CoCuSi2 [Pmc21], -1% biaxial strain in the (001) plane
functional: PBE
electronic DOS in a window of about ±0.2 eV centered on the Fermi energy: 0.294 states/eV per atom

monoclinic ordered Mg0.5Zn0.5S [#8], +2.4% biaxial strain in the (001) plane
functional: MACE-MPA-0 (machine-learned potential)
volume: 22.3 A^3/atom

Ta3Nb4Ru7 [P4mm]
functional: PET-OMat-S (machine-learned potential)
Hill shear modulus: 67.05 GPa
VRH-averaged elastic modulus E: 182.6 GPa
single-crystal elastic constant C11: 326.8 GPa
single-crystal elastic constant C12: 146.8 GPa
single-crystal elastic constant C13: 183.0 GPa
single-crystal elastic constant C33: 298.3 GPa

monoclinic Y2GeSiO7 [#8]
functional: SevenNet-l3i5 (machine-learned potential)
remark: without LO-TO splitting
highest-frequency Γ mode without LO–TO splitting: 981 1/cm

orthorhombic PdNi6AuIn4 intermetallic [#25]
functional: PBEsol
remark: doubtful: it includes the strain energy of another functional's geometry
formation energy per atom: -0.05 eV per atom

hexagonal indium sulfide (InS) [#194]
functional: rev-vdW-DF2
remark: without LO-TO splitting
highest-frequency Γ mode without LO–TO splitting: 285 1/cm
experiment: InS (Pnnm): highest zone-centre phonon = 317.6 cm⁻¹ (single crystal, 300 K, Raman scattering)

Ag3Cu4Al5 [Cmm2], at 20 GPa
functional: EAM (force field)
volume: 13.5 A^3/atom

zinc-blende Si0.5Ge0.5, +0.8% biaxial strain in the (110) plane
functional: GFN1-xTB (tight binding)
lowest optical phonon frequency at Γ (imaginary shown as negative): 322.1 1/cm

α-Sn, at 3 GPa
functional: optB88-vdW
volume: 34.8 A^3/atom
experiment: Sn (Fd-3m) at ambient pressure: volume = 34.19 Å³/atom (diffraction)

Ca2FeRh4C4 [Fmmm]
functional: PBE
maximum local spin moment: 0.670 μ_B

rhombohedral CdGeBr6 [#146]
functional: PET-OMAD-S+D3(BJ) (machine-learned potential)
lowest optical phonon frequency at Γ (imaginary shown as negative): 45.92 1/cm

beta-tin Si [I41/amd]
functional: r2SCAN
density: 3.063 g cm⁻³
mean nearest-neighbour distance: 2.495 angstrom
lattice parameter along the a axis: 4.814 angstrom
c-axis lattice parameter: 2.628 angstrom
average nearest-neighbor distance at the 6-coordinate Si site: 2.539 angstrom
experiment: Si (diamond type, Fd-3m): density = 2.33 g/cm³